DFT results

Q: What does r2SCAN+rVV10 give for RbTa2AsS2 (#166) (treated as non-magnetic)?
A: The cell volume per atom is 19.5 Å³ per atom.

Task: estimate the r2SCAN result for LaThPbAs (#129).
Answer: cell volume per atom 32.0 Å³ per atom

Q: What does r2SCAN give for Ra5Sc4O11 (#139)?
A: The cell volume per atom is 17.2 Å³ per atom.

Task: estimate the r2SCAN+rVV10 result for Cd(H2PO2)2 (C2/c).
Answer: cell volume per atom 11.7 Å³ per atom
When it is measured, the volume is 12.05 Å³/atom (293 K, diffraction).